{"formula": "MoTe4Br", "sg": "P-1", "case": "Bi(Te) (site 3 of 4), 1 out of 16", "xc": "optB88-vdW", "remark": "doubtful", "total spin magnetic moment of the cell [μ_B]": 0.437, "maximum site-projected spin moment [μ_B]": 0.153}
{"formula": "Ga3Te2S", "case": "2D sheet", "xc": "PBE+D3", "remark": "doubtful: it includes the strain energy of another functional's geometry", "mixing enthalpy ΔH_mix with respect to GaS and GaTe in the same 2D structure [meV/atom]": 11.81}
{"formula": "CdTe", "expt.": "a = 6.486 Å (zinc blende), density = 5.854 g/cm³ (single crystal, 293 K)", "xc": "DFT-PBE", "a [Å]": 6.619, "theoretical density [g/cm3]": 5.496, "mean nearest-neighbor separation [Å]": 2.866, "minimum interatomic distance [Å]": 2.866}
{"formula": "Mg17La2", "sg": "P6_3/mmc", "case": "neutral V(La) (18-fold site), supercell of 38 atoms", "xc": "PW91", "density of states within about 0.4 eV of the Fermi energy [states/eV per atom]": 0.460}